Simulation summary

Hf3TaC4 in Cmmm by r2SCAN+rVV10 → near-Fermi-level density of states (DOS, window half-width ≈ 0.2 eV) 0.168 states/eV per atom
VSi in P2$_1$3, no. 198, on the lattice of WSi by LDA → near-Fermi-level density of states (DOS, window half-width ≈ 0.2 eV) 0.572 states/eV per atom
Fe$_3$Ge in Fm$\bar{3}$m, no. 225 by PBEsol+SOC → near-Fermi-level density of states (DOS, window half-width ≈ 0.2 eV) 0.873 states/eV per atom, maximum atom-resolved spin moment 2.539 μ_B, maximum absolute local orbital moment 0.050 μ_B; vs expt.: Fe3Ge (Pm-3m): ordered moment = 2.2 μB (for Fe, by magnetisation measurements)
LaIrSiC in P4/nmm, no. 129 by HSE06 → near-Fermi-level density of states (DOS, window half-width ≈ 0.2 eV) 0.108 states/eV per atom
BaMgGa in P4/nmm by WC → near-Fermi-level density of states (DOS, window half-width ≈ 0.2 eV) 0.766 states/eV per atom
SrCaCuGa in Amm2, no. 38 by r²SCAN → near-Fermi-level density of states (DOS, window half-width ≈ 0.2 eV) 0.783 states/eV per atom, average electron speed at the Fermi level 4.212 10⁵ m/s, ħω_p (directional average) 4.286 eV, orientationally averaged ρλ figure of merit 14.87 10⁻¹⁶ Ω m²
SrPd$_3$Au$_2$ in P6/mmm, no. 191 by LDA → near-Fermi-level density of states (DOS, window half-width ≈ 0.2 eV) 0.571 states/eV per atom
Zr$_2$AgAs$_4$ in P$\bar{4}$m2, no. 115 by PBEsol → near-Fermi-level density of states (DOS, window half-width ≈ 0.2 eV) 0.206 states/eV per atom, shear modulus (VRH average) 53.59 GPa, VRH Young's modulus 138.1 GPa, stiffness matrix element C11 190.5 GPa, stiffness matrix element C12 93.86 GPa, stiffness matrix element C13 72.83 GPa